Calculated properties

hexagonal SnRh<sub>3</sub> (P6<sub>3</sub>/mmc), (10-10) surface, 14.5 Å film by OFR2 => computed band gap 0.00 eV
Ag2PdSnF8 (P-1), (110) surface, 3.7 Å film by HSEsol => computed band gap 3.20 eV
TiV6Mo5 (Cmmm), (010) surface, 12.9 Å film by HSEsol => computed band gap 0.00 eV
trigonal AgYS<sub>2</sub> (P3m1), (11-20) surface, 4.0 Å film by HISS => computed band gap 3.64 eV
Mo5S3Se7 (Cm) by HSE06+D3(BJ) => computed band gap 1.39 eV
NiIrSrSb<sub>2</sub>, (100) slab, about 11 Å thick (on the ordered crystal's own axes) by hybrid DFT (HSE06) => computed band gap 0.00 eV
orthorhombic MgCa<sub>2</sub>S<sub>3</sub> (Immm), (100) surface, 11.6 Å film by DFT (r2SCAN) => computed band gap 2.33 eV
Hf3ZrNi4Ga2BiSb (C2) by hybrid DFT (HSE06) => computed band gap 0.60 eV
tetragonal MoTaN (P4/nmm), (110) surface, 4.3 Å film by HSE12s => computed band gap 0.00 eV
Si2GeSn (Fmm2), (010) surface, 14.5 Å film, hydrogen-capped by optB86b-vdW => computed band gap 0.35 eV
Ir2CoZn (I-4m2), (100) surface, 9.2 Å film by hybrid DFT (HSE06) => computed band gap 0.00 eV
tetragonal Ga<sub>2</sub>PdRu (P4/mmm), (110) surface, 10.8 Å film by HSEsol => computed band gap 0.00 eV
La2Rh3Ge (P63/mmc), (10-10) surface, 14.6 Å film by DFT (PBEsol) => computed band gap 0.00 eV
Bi2SbTe (R-3m), (10-10) surface, 4.0 Å film by hybrid DFT (HSE06) => computed band gap 0.00 eV
3R-WS2 (R3m), sheet, 1 layer by GW (G₀W₀@r²SCAN) => computed band gap 2.88 eV [experimental value: WS2 (R3m): band gap = 2.56 eV (film, 1 layer, UPS and inverse photoemission)]
monoclinic Sc<sub>2</sub>NO (C2/c), (001) surface, 8.9 Å film by r²SCAN+D3(BJ) => computed band gap 0.00 eV
triclinic MoOBrCl<sub>3</sub> (P1) by rev-vdW-DF2 => computed band gap 0.90 eV
BeCdSe2 (Pna21), (100) surface, 13.5 Å film by DFT (PBEsol) => computed band gap 1.95 eV
tetragonal NiCs<sub>2</sub>H<sub>4</sub> (I4/mmm), (100) surface, 6.1 Å film by DFT (PBEsol) => computed band gap 1.57 eV
IrPtGe2 (P21/m), (010) surface, 7.4 Å film by HISS => computed band gap 0.00 eV
rhombohedral SbSeCl (R-3m), 2D sheet, 1 layer by HSE12+SOC => computed band gap 1.99 eV
tetragonal MgCaGe (P4/nmm), (100) surface, 13.1 Å film by DFT (r2SCAN) => computed band gap 0.34 eV
monoclinic Mo<sub>4</sub>S<sub>2</sub>TeSe<sub>5</sub> (Pm) by rVV10 => computed band gap 0.68 eV
CoCeGe<sub>3</sub>, (100) slab, about 11 Å thick by DFT (PBEsol) => computed band gap 0.00 eV